Calculated properties

Compound, Symmetry, System, experiment, Method, Remark, Result
AuIn2, Fm-3m, -1% biaxial strain in the (001) plane, -, DFT-PBEsol, -, "N(E) within ~0.2 eV of E_F 0.342 states/eV per atom; average Fermi velocity 11.45 10⁵ m/s; E_strained − E_unstrained 1.871 meV/atom; average in-plane normal stress (+ tensile, − compressive) -1.081 GPa"
Pt2Mo-type VNi2, Immm, -1% uniaxial strain along [100], -, SCAN, -, N(E) within ~0.2 eV of E_F 0.791 states/eV per atom; average Fermi velocity 3.750 10⁵ m/s
MnFe5, P-3m1, -0.75% biaxial strain in the (0001) plane, -, DFT-r2SCAN, -, N(E) within ~0.2 eV of E_F 0.484 states/eV per atom; DOS spin polarization near E_F 18.86 %; highest spin moment of any atom 2.403 Bohr magnetons
ZrAg5Sn2, Pmm2, -, -, DFT (LDA), -, N(E) within ~0.2 eV of E_F 0.458 states/eV per atom
tetragonal CdHg3SeTe3, P4/mmm, -, -, DFT-PBEsol, -, N(E) within ~0.2 eV of E_F 0.508 states/eV per atom
infinite-layer CaCuO2, -, at the lattice parameters of CaFeO2, -, PBE+U, -, N(E) within ~0.2 eV of E_F 0.162 states/eV per atom; average Fermi velocity 7.171 10⁵ m/s
trigonal VAsCl, P3m1, "biaxial ε_∥ = +2%, (0001) plane", -, PBE+D3(BJ), -, "N(E) within ~0.2 eV of E_F 0.695 states/eV per atom; DOS spin polarization near E_F 0.91 %; highest spin moment of any atom 0.446 Bohr magnetons; E_strained − E_unstrained 6.379 meV/atom; average in-plane normal stress (+ tensile, − compressive) 3.030 GPa"
TaC, P63/mmc, -, -, DFT (LDA), -, N(E) within ~0.2 eV of E_F 0.427 states/eV per atom; energy relative to the rock-salt phase 235.9 meV/atom
orthorhombic Ta3V, Cmmm, -, -, DFT-PBE, -, N(E) within ~0.2 eV of E_F 1.475 states/eV per atom; average Fermi velocity 3.742 10⁵ m/s
Nb2CAs MAX phase, -, "biaxial ε_∥ = -2.4%, (0001) plane", -, LDA+SOC, -, N(E) within ~0.2 eV of E_F 0.388 states/eV per atom
orthorhombic W3Mo2, Fmmm, "biaxial ε_∥ = -1%, (001) plane", -, DFT-PBEsol, -, "N(E) within ~0.2 eV of E_F 0.539 states/eV per atom; average in-plane normal stress (+ tensile, − compressive) -5.462 GPa"
tetragonal BaYMn2O5, P4/mmm, +2.4% strain applied along the [001] axis, "unstrained BaYMn2O5 (P4/nmm): ordered moment 3.91 μB (for Mn, powder neutron diffraction)", BLYP, not the ground state, N(E) within ~0.2 eV of E_F 0.265 states/eV per atom; DOS spin polarization near E_F 20.70 %; highest spin moment of any atom 3.639 Bohr magnetons
In2AlN2Sb, Imm2, -, -, DFT-r2SCAN, -, N(E) within ~0.2 eV of E_F 0.194 states/eV per atom
NaCl-type tin antimonide, -, -, -, DFT-r2SCAN, "doubtful: the k-mesh, or the interpolation on it, may be too coarse", N(E) within ~0.2 eV of E_F 0.399 states/eV per atom; average Fermi velocity 14.20 10⁵ m/s
α′-Ag3In, Pm-3m, -, -, WC, doubtful, N(E) within ~0.2 eV of E_F 0.298 states/eV per atom
orthorhombic Au2Ag3In3, Pmm2, -, -, DFT-PBEsol, -, N(E) within ~0.2 eV of E_F 0.263 states/eV per atom
hexagonal Li2PbSi, P63/mmc, at a pressure of 2 GPa, -, DFT-PBEsol, doubtful, N(E) within ~0.2 eV of E_F 0.353 states/eV per atom
orthorhombic AuCuSn8, C222, -, -, DFT-PBEsol, doubtful, N(E) within ~0.2 eV of E_F 0.456 states/eV per atom
cubic CuSn3, Pm-3m, -, -, DFT-PBE, -, N(E) within ~0.2 eV of E_F 0.441 states/eV per atom
orthorhombic Mn2CuAl, Pmmm, -, -, DFT (LDA), -, N(E) within ~0.2 eV of E_F 0.940 states/eV per atom; average Fermi velocity 2.597 10⁵ m/s; DOS spin polarization near E_F 15.38 %; highest spin moment of any atom 2.204 Bohr magnetons
trigonal Ti2S3Se, P3m1, "biaxial ε_∥ = -0.75%, (0001) plane", -, DFT (LDA), -, N(E) within ~0.2 eV of E_F 0.231 states/eV per atom
B2 NiTi, -, -, -, DFT (LDA), -, N(E) within ~0.2 eV of E_F 1.310 states/eV per atom; average Fermi velocity 3.607 10⁵ m/s
Ge2Ti2Te5, P-3m1, -, -, rev-vdW-DF2, -, N(E) within ~0.2 eV of E_F 0.721 states/eV per atom
orthorhombic BaSrRu2O6, Imm2, "biaxial ε_∥ = +1%, (001) plane", -, DFT-r2SCAN, -, N(E) within ~0.2 eV of E_F 0.218 states/eV per atom; DOS spin polarization near E_F -92.21 %; highest spin moment of any atom 1.090 Bohr magnetons